Task: estimate the MACE-MPA-0 (machine-learned potential) result for Mn3CdZn2 (Cmmm).
Answer: volume 15.0 Å³/atom

Q: What does optB88-vdW give for Ir$_{4}$ScY (F$\bar{4}$3m, #216)?
A: The volume is 17.5 Å³/atom.

Q: What does DFT (LDA) give for SnGePb14 (P-4m2)?
A: The volume is 36.0 Å³/atom.

Task: estimate the MACE-MPA-0+D3(BJ) (machine-learned potential) result for Au$_{3}$CsSe$_{2}$ (P$\bar{3}$m1, #164) (remark: doubtful: it relaxed to a cell whose proportions differ from the given one's by over 8%).
Answer: volume 29.3 Å³/atom
As measured, it has a volume of 29.64 Å³/atom (diffraction).

Task: estimate the DFT-PBE result for Ni$_{6}$TaZr$_{6}$B$_{8}$ (P6/m, #175).
Answer: volume 11.9 Å³/atom

Q: What does revPBE+D3 give for MgZnO2 (R3m) (-2.4% biaxial strain in the (0001) plane)?
A: The volume is 12.0 Å³/atom.

Task: estimate the DFT-PBE result for Heusler Ru$_{2}$AlTi (Fm$\bar{3}$m, #225).
Answer: volume 14.1 Å³/atom

Task: estimate the PET-OMAD-S+D3(BJ) (machine-learned potential) result for kochkarite (PbBi4Te7) (P-3m1) (+0.75% biaxial strain in the (0001) plane).
Answer: volume 31.7 Å³/atom

Task: estimate the DFT (LDA) result for SnGeO$_{3}$ (Amm2, #38).
Answer: volume 13.0 Å³/atom

Task: estimate the DFT-PBE result for NaAgO (P4/nmm, #129).
Answer: volume 15.5 Å³/atom
Experiment gives NaAgO (I-4m2) a volume of 17.37 Å³/atom (diffraction).

Q: What does DFT-PBEsol give for CrVAs2 (P-3m1)?
A: The volume is 15.4 Å³/atom.

Q: What does PBE+D3(BJ) give for Zn$_{2}$K (Fd$\bar{3}$m, #227)?
A: The volume is 23.0 Å³/atom.